Simulation summary

crystal & space group & system & method & remark & result & measured \\
\hline
Pt7Au & Fm-3m & - & EAM (force field) & - & longitudinal speed of sound in a polycrystal 3.984 km/s; transverse speed of sound in a polycrystal 1.572 km/s; elastic Debye temperature 213.7 K & - \\
TaInF6 & R-3m, #166 & - & GW (G₀W₀@HSE06) & - & computed smallest direct gap 7.914 eV & - \\
PSI & C2/m & - & DSH & - & computed smallest direct gap 1.974 eV & - \\
rutile VO2 & - & uniaxial [110] strain of +1% & GGA-PBEsol & - & density of states within about 0.2 eV of the Fermi level 0.513 states/eV per atom; spin polarisation near the Fermi level 79.35 %; largest spin moment on one atom 0.862 μB; energy relative to the unstrained cell 1.414 meV/atom; uniaxial stress, positive in tension 4.573 GPa & - \\
Y3Co2Ga & P4/mmm & on the lattice of Sc3Co2Ga & GGA-PBEsol & - & lowest optical phonon at the zone centre (negative if imaginary) 83.36 cm⁻¹ & - \\
Ti2ZrNi & P4/mmm & on the lattice of Ti2NbNi & HISS & doubtful: it relaxed to a cell whose proportions differ from the given one's by over 8% & density of states within about 0.2 eV of the Fermi level 0.558 states/eV per atom; mean Fermi velocity 3.733 10⁵ m/s & - \\
PtTe2 & P-3m1 & -1% uniaxial strain along [11-20] & r²SCAN & - & computed band gap 0.00 eV & PtTe2 (1T monolayer, P-3m1): band gap = 0.51 eV (monolayer, film, scanning tunneling spectroscopy) \\
B19 IrW & - & -1.5% biaxial strain parallel to (100) & HSE & without LO-TO splitting & top optical phonon 204 cm-1 & - \\